| Crystal | Symmetry | Case | Functional | Volume [Å³ per atom] | measured |
|---|---|---|---|---|---|
| SrGaGeH | P3m1 | (10-10) in-plane biaxial strain of +1% | PBE | 20.1 | - |
| Cu₂PtNi | Cmmm | - | PBE | 12.8 | - |
| CoAg | Pm-3m | - | WC | 13.8 | - |
| Mg2GeSiO6 | R3 | R3 order with 100% unlike pairs | MACE-MPA-0 (machine-learned potential) | 9.2 | - |
| LaYSc₂O₆ | Pm | under 4.5 GPa | SevenNet-l3i5 (machine-learned potential) | 13.0 | - |
| Ge2Sb2SeTe4 | Cm | - | PBEsol | 28.9 | - |
| ScAlN₂ | P3m1 | ε_[0001] = +0.75%, uniaxial | r2SCAN | 12.4 | - |
| Cs₂ZrF₆ | P-3m1 | - | PET-MAD-S 1.6 (machine-learned potential) | 19.5 | volume = 19.81 Å³/atom (diffraction) |
| Hf₃ZrO₈ | P-4m2 | - | LDA | 10.6 | - |
| PbBi4Te7 | P-3m1 | - | rev-vdW-DF2 | 34.7 | - |
| Al₆PAs₂Sb₃ | P3m1 | (0001) in-plane biaxial strain of +1.5% | LDA | 25.7 | - |
| AgBiO₂ | R-3m | - | PET-OMat-S (machine-learned potential) | 18.9 | - |
| LiAgF₄ | P2₁/c | - | r2SCAN+D3(BJ) | 12.6 | - |
| Ba₂BiNbO₆ | Pmm2 | - | MACE-MPA-0 (machine-learned potential) | 18.2 | - |
| perovskite BaZrS₃ | - | (010) in-plane biaxial strain of -3% | PET-OMat-S (machine-learned potential) | 24.6 | - |
| ZrNb₃Al₂C₂ | P3m1 | under 6 GPa | MACE-MPA-0 (machine-learned potential) | 14.8 | - |
| Ba₂SrTi₃O₉ | Cmmm | (001) in-plane biaxial strain of +3% | SevenNet-l3i5 (machine-learned potential) | 13.4 | - |
| B1 InN | - | - | CHGNet 0.3.0 (machine-learned potential) | 13.2 | InN (P63mc): volume = 15.39 Å³/atom (diffraction) |
| IrCoSi₄ | R-3m | under 1.5 GPa | r2SCAN | 13.7 | - |
| Hf₅ZrN₆ | P2/m | ε_[010] = -1%, uniaxial | PBEsol | 11.4 | - |
| YAlN₂ | C2/m | - | PBE | 14.2 | - |
| monoclinic ZrO₂ | - | under 8 GPa | PET-MAD-S 1.6+D3(BJ) (machine-learned potential) | 11.0 | ZrO2 (P21/c) at ambient pressure: volume = 11.74 Å³/atom (diffraction) |
| Zn₂AsF | R3m | under 10 GPa | PBEsol | 14.0 | - |
| Y₂Sc₂InN₅ | C2/m | - | PET-OMAD-S (machine-learned potential) | 12.7 | - |
| In3Te4 | Fd-3m | - | PBE | 35.3 | - |
| AgCoGe2O6 | C2/c | - | PBE+U | 12.4 | - |
| KLaZr₂O₆ | Pmm2 | under 6 GPa | MACE-MPA-0 (machine-learned potential) | 14.2 | - |
| LiI | Fm-3m | at 2 GPa | PBE | 25.1 | LiI (Fm-3m) at ambient pressure: volume = 27.00 Å³/atom (diffraction) |
| TiZrN₂ | P-6m2 | (10-10) in-plane biaxial strain of +2% | LDA | 10.7 | - |
| WMoS₂Te₂ | P3m1 | (0001) in-plane biaxial strain of -1.5% | PBE+D3(BJ) | 20.1 | - |
| SrFe₂ZrO₆ | P4/mmm | under 6 GPa | SevenNet-0 (machine-learned potential) | 11.2 | - |
| AlB3Sb4 | C2/m | - | rVV10 | 21.5 | - |